Computed values

When ScZrSi2Bi2 in P4mm is calculated with HSE06 hybrid DFT (remark: without LO-TO splitting), the top optical phonon is 318 cm⁻¹.
We ran DFT-LDA on ZrPt2Se5Te in Cm (remark: doubtful: it includes the strain energy of another functional's geometry) and found that its energy of formation is -0.6 eV per atom.
We ran r2SCAN meta-GGA on Lu2NS in R3m and found that its resistivity times mean free path, ρλ (in the basal plane) is 13.85 10⁻¹⁶ Ω m² and its resistivity times mean free path, ρλ (along c) is 44.94 10⁻¹⁶ Ω m².
When EuAg5 in F-43m, No. 216 is calculated with PBEsol+SOC, the net moment is 1.2 μB per atom.
Experiment gives CaO (Fm-3m) a band gap of 6.9 eV (rocksalt). We ran HSE06 hybrid DFT on B1 CaO and found that its calculated band gap is 5.3 eV.
When TaTiSiC3 in P3m1, No. 156 is calculated with r2SCAN meta-GGA, the energy of formation is -0.2 eV per atom.
We ran DFT (PBEsol) on Rb3AgI2 in Immm, No. 71 and found that its hole mass (harmonic mean over directions) is 1.741 m_e, its shear modulus (Hill average) is 4.66 GPa, its Young's modulus (Hill average) is 12.07 GPa, its Poisson's ratio (Hill average) is 0.294 and its longitudinal speed of sound in a polycrystal is 2.113 km/s.
We ran SOGGA11 on CaPbSeO6 in P312, No. 149 (remark: doubtful: it includes the strain energy of another functional's geometry) and found that its energy of formation is -1.0 eV per atom.
In experiments on RhMg (Pm-3m), the volume is 14.88 Å³/atom (diffraction). When CsCl-type RhMg in Pm-3m, No. 221 is calculated with optB88-vdW, the volume is 15 Å³ per atom.
When YSc3InN5 in Imm2, No. 44 is calculated with DFT (PBEsol), the bulk modulus is 194 GPa.
We ran RS-DDH on Pb2MgN6C6O6 in R-3, No. 148 and found that its calculated smallest direct gap is 5.779 eV.
We ran HSE06+D3(BJ) on AsSCl in P3m1, No. 156 and found that its energy of formation is -0.4 eV per atom.
When Mg4SSe3 in Pm-3m (-1.5% uniaxial strain along [001]) is calculated with vdW-DF2, the volume is 21 Å³ per atom.
We ran PET-OMAD-S (machine-learned potential) on Sr4Pd4Sb3As in Imm2, No. 44 and found that its bulk modulus is 59 GPa.
We ran DFT (PBEsol) on AgIn4AlTe8 in P-42m, No. 111 and found that its volume is 34 Å³ per atom.
When Ti3SnO8 in Immm, No. 71 is calculated with HSE06 hybrid DFT, the energy of formation is -2.8 eV per atom.
We ran SCAN on Pb3CdSnS5 in R3m, No. 160 and found that its hole mass (harmonic mean over directions) is 0.259 m_e.
When InSeH in P1, No. 1 is calculated with MACE-MPA-0+D3(BJ) (machine-learned potential) (remark: doubtful; without LO-TO splitting), the top optical phonon is 4207 cm⁻¹.
We ran PET-MAD-S 1.6 (machine-learned potential) on Al7P2As3Sb2 in R3m, No. 160 ((10-10) in-plane biaxial strain of +3%) and found that its energy relative to the unstrained cell is 17.04 meV/atom and its mean in-plane stress, positive in tension is 3.717 GPa.
When Zr2CuPdAl2 in C2/m, No. 12 is calculated with EAM (force field), the shear modulus (Hill average) is 35.60 GPa, the Young's modulus (Hill average) is 97.52 GPa, the Poisson's ratio (Hill average) is 0.370, the longitudinal speed of sound in a polycrystal is 5.156 km/s, the transverse speed of sound in a polycrystal is 2.344 km/s and the elastic Debye temperature is 303.8 K.
We ran LAK on TiMoCu in P4/nmm (+0.75% biaxial strain in the (100) plane) and found that its density of states within about 0.2 eV of the Fermi level is 0.471 states/eV per atom.
We ran HSE06 hybrid DFT on Li6YLuAs4 in C2/m, No. 12 ((100) in-plane biaxial strain of +1%) and found that its longest distance from As to its first shell of neighbours is 3.009 Å and its strain normal to the (100) plane is -0.338 %.
We ran PBEsol+D3(BJ) on CdSn3O4 in Amm2 (+1% biaxial strain in the (001) plane) and found that its density of states within about 0.2 eV of the Fermi level is 0.063 states/eV per atom.
When Ti2Ag2Cu2InAl in P-4m2, No. 115 is calculated with PET-OMat-S (machine-learned potential), the shear modulus (Hill average) is 34.33 GPa, the Young's modulus (Hill average) is 93.58 GPa, the elastic constant C11 is 185.8 GPa, the elastic constant C12 is 49.74 GPa, the elastic constant C13 is 105.8 GPa and the elastic constant C33 is 129.7 GPa.
When PtPd2Zn in Pmmm is calculated with PET-MAD-S 1.6 (machine-learned potential), the volume is 15 Å³ per atom.
We ran r2SCAN meta-GGA on MnNb2Rh3 in P4/mmm, No. 123 (remark: not the ground state) and found that its net moment is 0.7 μB per atom.
When Be3CdZn3S7 in R3m, No. 160 is calculated with r2SCAN+D3(BJ)-ATM, the mean electron mass is 0.39 electron masses.
We ran DFT (PBEsol) on MnGaGe in P4/nmm, No. 129 (applied [110]–[001] shear of +2.25%) and found that its calculated band gap is 0.0 eV.
When MgPb3O4 in P-43m, No. 215 is calculated with PBEsol+D3 (remark: doubtful: the cell is unstable against strain in DFT), the elastic constant C11 is 89.04 GPa, the elastic constant C12 is 75.99 GPa and the elastic constant C44 is -39.84 GPa.
When PbSn5S6 in C2/m, No. 12 is calculated with HSE06 hybrid DFT, the volume is 25 Å³ per atom.
We ran WC on K3TeF in Pm-3m, No. 221 and found that its calculated band gap is 2.4 eV.
When BaNiRhP2 in I-4m2 is calculated with r2SCAN meta-GGA, the density of states within about 0.2 eV of the Fermi level is 0.786 states/eV per atom.